First-principles data

Q: What does hybrid DFT (HSE06) give for a (110)-oriented Ni4 Ti1 surface (I4/m, #87) (4.0 Å thin film)?
A: The calculated Eg is 0.00 eV.

Task: estimate the PBE0 result for Al substituting for Sb in Sb2Se2Te (R-3m) (1 in 26).
Answer: calculated max. energy gap near EF 1.532 eV and calculated energy of the lowest unoccupied state relative to the highest occupied state 1.532 eV

Q: What does DFT (r2SCAN) give for the (110) surface of HfPd5In4 (P4/mmm) (7.0 Å film) (remark: doubtful)?
A: The electronic density of states near the Fermi level (within about 0.2 eV) is 0.525 states/eV per atom.

Q: What does hybrid DFT (HSE06) give for a neutral Bi-on-Rh antisite in Ti4RhBi2 (C2/c) (28-atom cell, from the pure elements) (remark: doubtful: it includes the strain energy of another functional's geometry)?
A: The defect formation energy is 2.99 eV.

Task: estimate the hybrid DFT (HSE06) result for Pb2 Se1 Sn2 Te3 (Cm, #8).
Answer: median of the energy distribution of optical transitions 2.063 eV

Q: What does r2SCAN+rVV10 give for Co5 Ru7 (P3m1, #156) (remark: not the ground state)?
A: The electronic density of states near the Fermi level (within about 0.4 eV) is 0.966 states/eV per atom, the spin polarisation of the electronic states near the Fermi level is -16.12 % and the largest atomic spin magnetic moment is 1.921 Bohr magnetons.

Task: estimate the MN15 result for Mg1 Pb2 S5 Sn2 (R3m, #160).
Answer: calculated max. energy gap near EF 1.635 eV and calculated energy of the lowest unoccupied state relative to the highest occupied state 1.635 eV

Experiment gives undoped MgMoO4 (C2/m) a band gap of 4.97 eV (single crystal, optical absorption edge).
Q: What does M05 give for a Se substitutional on Mo in wolframite-type MgMoO4 (substitution level 1/4)?
A: The calculated max. energy gap near EF is 4.753 eV and the calculated energy of the lowest unoccupied state relative to the highest occupied state is 4.753 eV.